According to HSE06, glaserite-type K3O8V2Y has a computed width of the largest electronic gap close to EF of 4.938 eV and a computed electronic gap between occupied and empty levels of 4.938 eV.

According to HSE06, a S atom occupying a Se lattice site in chalcopyrite BCuSe2 (1-in-16 replacement) has a computed width of the largest electronic gap close to EF of 2.383 eV and a computed electronic gap between occupied and empty levels of 2.383 eV.

According to HSE06, CrLi2NaO4 in I-42m, tetragonal (remark: doubtful) has a computed width of the largest electronic gap close to EF of 2.236 eV.

At the PBEsol level, a neutral Cd vacancy (site 2 of 2) in Cd2HgZnS4 in P1 (32-atom cell) shows a computed width of the largest electronic gap close to EF of 0.800 eV and a computed electronic gap between occupied and empty levels of 0.000 eV.

According to PBEsol, a P atom occupying a S lattice site in S2Sr in C2/c, monoclinic (1-in-16 replacement) has a computed width of the largest electronic gap close to EF of 0.504 eV and a computed electronic gap between occupied and empty levels of 0.000 eV. As measured, S2Sr (C2/c) has a band gap of 2.47 eV (nanostructure, diffuse reflectance).

According to HSE06, a Fe atom occupying a Ru lattice site in Ba3NaO6Ru in R-3c, rhombohedral (1-in-4 replacement) (remark: not the ground state) has a computed width of the largest electronic gap close to EF of 2.503 eV, a computed electronic gap between occupied and empty levels of 2.503 eV and a net magnetic moment of the simulation cell (spin only) of 12 μ_B.

According to HSE06, Bi3O6Sc in P21/c, monoclinic has a computed width of the largest electronic gap close to EF of 3.367 eV and a computed electronic gap between occupied and empty levels of 3.367 eV.

According to TASK, beta-Al2TiO5 in Cmcm has a computed width of the largest electronic gap close to EF of 3.913 eV and a computed electronic gap between occupied and empty levels of 3.913 eV.

According to HSEsol, Cu2GeSeTe2 in Cmc21 (remark: doubtful) has a computed width of the largest electronic gap close to EF of 0.473 eV and a computed electronic gap between occupied and empty levels of 0.473 eV.

According to HSE06, a neutral missing Fr atom in AgBiCl6Fr2 in Fm-3m, cubic (supercell size: 30 atoms) has a computed width of the largest electronic gap close to EF of 2.836 eV and a computed electronic gap between occupied and empty levels of 0.000 eV.

At the DD-RSH-CAM level, a Pt atom occupying a Se lattice site (site 1 of 2) in ε-InSe (1-in-16 replacement) shows a computed width of the largest electronic gap close to EF of 1.538 eV and a computed electronic gap between occupied and empty levels of 1.538 eV. In the lab, undoped InSe (P-6m2) shows a band gap of 1.31 eV (4 K, near-band-edge photoluminescence peak).

According to HSE06, a neutral S vacancy (site 2 of 4) in MgZn3S2Se2 in P3m1 (64-atom cell) has a computed width of the largest electronic gap close to EF of 2.015 eV and a computed electronic gap between occupied and empty levels of 2.015 eV.